{"formula": "AuCdCsS2", "sg": "Cmme", "xc": "HSEsol", "energy of formation [eV per atom]": -0.8}
{"formula": "MnCu3Te2S2", "sg": "Cmm2", "xc": "DFT (r2SCAN)", "density [g/cm³]": 5.26, "energy above competing phases [meV/atom]": 72, "cohesive energy [eV/atom]": 3.49, "states at Fermi level [per eV per atom]": 0.37}
{"formula": "InZnLaSrSe5", "sg": "Cmc2_1", "xc": "hybrid DFT (HSE06)", "theoretical band gap [eV]": 1.2}
{"formula": "SrP2O4F4", "sg": "C2/c", "xc": "r2SCAN+rVV10", "density [g/cm³]": 2.99, "energy above competing phases [meV/atom]": -12, "cohesive energy [eV/atom]": 5.14}
{"formula": "Na2KBP2", "sg": "I4/mmm", "xc": "r2SCAN+rVV10", "theoretical band gap [eV]": 2.1}
{"formula": "bromine nitrate (NO3Br)", "sg": "Pnma", "xc": "r2SCAN+rVV10", "energy of formation [eV per atom]": -0.1}
{"formula": "ScTb3S6", "sg": "C2", "xc": "DFT (r2SCAN)", "density [g/cm³]": 4.75, "energy above competing phases [meV/atom]": 42}
{"formula": "Ac3GaO6", "sg": "P21/c", "xc": "hybrid DFT (HSE06)", "volume [Å³ per atom]": 16}
{"formula": "arsenic pentafluoride (AsF5)", "sg": "P6_3/mmc", "xc": "DFT (r2SCAN)", "volume [Å³ per atom]": 15, "measured": "volume 15.42 Å³/atom (diffraction)"}
{"formula": "CsRb4Br5", "sg": "Cmcm", "xc": "DFT (r2SCAN)", "volume [Å³ per atom]": 44}
{"formula": "Mn2TlOF5", "sg": "I222", "xc": "r2SCAN+U", "density [g/cm³]": 5.43, "energy above competing phases [meV/atom]": 117}
{"formula": "Mn2NBr", "sg": "R-3m", "xc": "r2SCAN+rVV10", "density [g/cm³]": 5.72, "cohesive energy [eV/atom]": 3.95}
{"formula": "Cs3Mn4F12", "sg": "P4/mmm", "xc": "DFT (r2SCAN)", "volume [Å³ per atom]": 16}
{"formula": "cubic AlLiK2F6", "sg": "Fm-3m", "case": "gap: HSE06, wavelength: 150, thickness: 500", "xc": "r2SCAN with independent particles and HSE06's gap, at 150 nm", "refractive index at 150 nm, if that lies below the direct gap": 1.51, "birefringence at 150 nm, if that lies below the direct gap": 0.000}
{"formula": "SnPbO2", "sg": "Pmma", "case": "gap: HSE06, wavelength: 808, thickness: 500", "xc": "r2SCAN+rVV10 with independent particles and HSE06's gap, at long wavelengths", "long-wave refractive index by independent particles": 2.57, "long-wave birefringence by independent particles": 0.197}
{"formula": "Cu2PtTe2I2", "sg": "P-3m1", "xc": "r2SCAN+rVV10", "net moment [μB per atom]": 0.0}
{"formula": "Sc2Gd3S7", "sg": "C2/m", "xc": "DFT (r2SCAN)", "energy of formation [eV per atom]": -2.3}
{"formula": "ThPbF6", "sg": "Pmma", "xc": "hybrid DFT (HSE06)", "theoretical band gap [eV]": 6.9}
{"formula": "MnO(OH)", "sg": "P21", "xc": "r2SCAN+U", "density [g/cm³]": 4.36, "energy above competing phases [meV/atom]": 21, "measured": "MnO(OH) (manganite, P21/c): density 4.3 g/cm³ (specific gravity)"}
{"formula": "NaCaYF6", "sg": "P3", "xc": "a fit to the RPA's screening (on r2SCAN's bands)", "inverse range of the screening [Å⁻¹]": 1.50}
{"formula": "hafnium germanate (HfGeO4)", "sg": "Cmcm", "xc": "DFT (PBE)", "net moment [μB per atom]": 0.0}
{"formula": "gold trifluoride (AuF3)", "sg": "P6_122", "xc": "r2SCAN+rVV10", "energy of formation [eV per atom]": -1.2, "measured": "formation enthalpy -363.6 kJ/mol, or -0.9421 eV/atom (single crystal, 298 K)"}
{"formula": "H2N2O6Cl2", "sg": "P2_1/c", "xc": "r2SCAN+D4", "density [g/cm³]": 1.92, "energy above competing phases [meV/atom]": 25}
{"formula": "cubic perovskite EuCsF3", "xc": "r2SCAN+rVV10", "remark": "the magnetic order is undecided", "net moment [μB per atom]": 1.4}
{"formula": "NiS2", "sg": "Pnnm", "xc": "DFT (r2SCAN)", "volume [Å³ per atom]": 16, "measured": "NiS2 (Pa-3): volume 15.33 Å³/atom (diffraction)"}
{"formula": "Ir3Se5Br", "sg": "Cm", "xc": "r2SCAN+rVV10", "volume [Å³ per atom]": 20}
{"formula": "Pr3Si2O8Cl", "sg": "C2/c", "xc": "a Pourbaix diagram (r2SCAN, with tabulated energies of ions and oxides)", "log10 of its solubility in mol/kg at pH 13 and 1 V": 0.00}
{"formula": "Mn2KCsN4", "sg": "F-43m", "xc": "DFT (r2SCAN)", "density [g/cm³]": 4.43, "energy above competing phases [meV/atom]": 59, "cohesive energy [eV/atom]": 3.73, "states at Fermi level [per eV per atom]": 0.44}
{"formula": "Ge3SiO8", "sg": "Cmmm", "xc": "DFT (r2SCAN)", "density [g/cm³]": 5.81, "energy above competing phases [meV/atom]": 50, "cohesive energy [eV/atom]": 5.32}
{"formula": "Zn3MgO4", "sg": "Pm-3m", "xc": "r2SCANh", "theoretical band gap [eV]": 2.9, "measured": "Mg0.25Zn0.75O (alloy, wurtzite, P63mc): band gap 3.8 eV (film, 300 K, optical absorption)"}
{"formula": "Mo3Li2Se4", "sg": "R-3", "xc": "DFT (r2SCAN)", "net moment [μB per atom]": 0.0}
{"formula": "Na2ZnSi2O6", "sg": "Fdd2", "xc": "DFT (r2SCAN)", "volume [Å³ per atom]": 13, "measured": "volume 12.87 Å³/atom (diffraction)"}